Computed values

## S4SnTa in P2/m
PBE+D3(BJ) results
volume: 21.3 Å³/atom

## Cu3Ir4Ni in P2
MACE-MPA-0 (machine-learned potential) results
volume: 13.2 Å³/atom

## zinc-blende AlSb
PET-MAD-S 1.6 (machine-learned potential) results
volume: 29.6 Å³/atom
experiment: volume = 28.86 Å³/atom (diffraction)

## CPTaZr in P4/mmm
DFT-PBEsol results
volume: 14.3 Å³/atom